First-principles data

Task: estimate the M11-L result for RbKNb2O6 (space group No. 160) (remark: doubtful).
Answer: hole mass (harmonic mean over directions) 1.839 m_e

Task: estimate the r²SCAN result for Li2AgAuHfS4 (space group No. 23).
Answer: mean electron mass 0.37 electron masses

Q: What does rVV10 give for SbP3O4F4 (space group No. 1) (on the lattice of AsP3O4F4)?
A: The calculated smallest direct gap is 3.516 eV.

Task: estimate the GGA-PBEsol result for chalcopyrite CdSnP2 (space group I-42d).
Answer: energy of formation -0.09 eV per atom
When CdSnP2 (I-42d) is measured, the formation enthalpy is -89.8 kJ/mol.

Task: estimate the DFT-LDA result for Ti3ZnN2 (space group No. 194).
Answer: density of states within about 0.4 eV of the Fermi level 0.479 states/eV per atom

Task: estimate the GGA-PBEsol result for GeSi3 (space group No. 187).
Answer: elastic Debye temperature 517.8 K

Task: estimate the HSE result for Ni3InC (space group No. 221).
Answer: lowest optical phonon at the zone centre (negative if imaginary) 147.8 cm⁻¹

Q: What does AM05 give for WMoSiN (space group No. 25)?
A: The density of states within about 0.2 eV of the Fermi level is 0.403 states/eV per atom and the mean Fermi velocity is 3.766 10⁵ m/s.

Q: What does optB88-vdW give for Y2PdAg (space group No. 123)?
A: The lowest optical phonon at the zone centre (negative if imaginary) is 75.54 cm⁻¹.

Q: What does PET-OMat-S (machine-learned potential) give for Ge5C3 (space group No. 8) (-1% biaxial strain in the (001) plane)?
A: The volume is 14.7 Å³ per atom.

Task: estimate the r2SCAN0 result for Cd4SbAsBr2 (space group No. 82) (on the lattice of Cd4SbAsI2).
Answer: calculated band gap 2.00 eV

Q: What does SCAN give for FeRu3Al4 (space group No. 123)?
A: The net moment is 0.30 μB per atom.

Q: What does r²SCAN give for CSi7 (space group R3)?
A: The density is 2.730 g/cm³, the mean distance to the nearest neighbour is 2.092 Å, the lattice constant a is 8.827 Å, the lattice constant c is 5.643 Å and the mean distance from the C site to its 4 nearest neighbours is 1.980 Å.

Q: What does PET-OMAD-S (machine-learned potential) give for Ag2Al2SSe3 (space group No. 5)?
A: The bulk modulus is 51 GPa.

Q: What does HSE06+D3(BJ) give for Sb2Se2Te (space group No. 160) (+1% uniaxial strain along [0001])?
A: The calculated smallest direct gap is 0.486 eV.

Task: estimate the r²SCAN result for Nb2Pd2LiAg (space group No. 38) (on the lattice of Zr2Pd2LiAg).
Answer: lowest optical phonon at the zone centre (negative if imaginary) -91.38 cm⁻¹

Q: What does r²SCAN give for Al5Ga (space group No. 65)?
A: The density of states within about 0.2 eV of the Fermi level is 0.380 states/eV per atom.

Q: What does CHGNet 0.3.0 (machine-learned potential) give for lead dioxide (space group No. 87) (remark: without LO-TO splitting)?
A: The top optical phonon is 558 cm⁻¹.
When PbO2 (P42/mnm) is measured, the highest zone-centre phonon is 653 cm⁻¹ (Raman).

Q: What does WC give for SnTl2Se2O8 (space group R-3m)?
A: The energy of formation is -0.63 eV per atom.

Q: What does r²SCAN give for Na4H2O2BrCl (space group No. 6) (remark: doubtful)?
A: The hole mass (harmonic mean over directions) is 1.230 m_e.

Q: What does PET-MAD-S 1.6 (machine-learned potential) give for CsKPdH2 (space group No. 107)?
A: The lowest optical phonon at the zone centre (negative if imaginary) is 51.49 cm⁻¹.

Task: estimate the PET-OMat-S (machine-learned potential) result for Mg3Sc3Cu2 (space group P-62m).
Answer: volume 20.2 Å³ per atom

Task: estimate the PET-MAD-S 1.6 (machine-learned potential) result for AgCu2Al (space group No. 40).
Answer: lowest optical phonon at the zone centre (negative if imaginary) 87.52 cm⁻¹

Task: estimate the GGA-PBEsol result for Hf2PdAl3 (space group R-3m).
Answer: density of states within about 0.2 eV of the Fermi level 0.888 states/eV per atom, shear modulus (Hill average) 85.11 GPa, Young's modulus (Hill average) 212.7 GPa, elastic constant C11 254.0 GPa, elastic constant C12 71.50 GPa and elastic constant C13 88.56 GPa

Q: What does HISS give for AgRhS2 (space group R-3m) (on the lattice of AuRhS2)?
A: The calculated band gap is 2.31 eV.

Task: estimate the PET-OMAD-S+D3(BJ) (machine-learned potential) result for chalcopyrite zinc germanium arsenide.
Answer: volume 21.7 Å³ per atom
In the lab, ZnGeAs2 (I-42d) shows a volume of 22.40 Å³/atom (diffraction).

Task: estimate the r²SCAN result for MgY2Rh2 (space group No. 71) (remark: without LO-TO splitting).
Answer: top optical phonon 314 cm⁻¹

Q: What does DFT-LDA give for Cu2Sc2STe3 (space group No. 5) (+1.5% biaxial strain in the (100) plane, other dimensions held)?
A: The energy relative to the unstrained cell is 4.183 meV/atom and the mean in-plane stress, positive in tension is 1.981 GPa.

Q: What does HSE give for Cs4TlCl5 (space group No. 79)?
A: The calculated band gap is 5.23 eV.

Q: What does HSE give for BaPdSnSi2 (space group No. 107) (+3% shear strain between [001] and [110])?
A: The density of states within about 0.2 eV of the Fermi level is 0.306 states/eV per atom, the energy relative to the unstrained cell is 3.017 meV/atom and the shear stress is 1.418 GPa.

Task: estimate the r²SCAN result for Nb8Cu3Ag (space group I4mm).
Answer: longitudinal speed of sound in a polycrystal 4.978 km/s, transverse speed of sound in a polycrystal 1.990 km/s and elastic Debye temperature 263.5 K

Q: What does PET-MAD-S 1.6 (machine-learned potential) give for GaAl4P5 (space group I-4)?
A: The elastic constant C44 is 62.90 GPa, the Poisson's ratio (Hill average) is 0.249, the Vickers hardness (empirical estimate) is 7.252 GPa, the longitudinal speed of sound in a polycrystal is 7.303 km/s, the transverse speed of sound in a polycrystal is 4.219 km/s and the elastic Debye temperature is 509.8 K.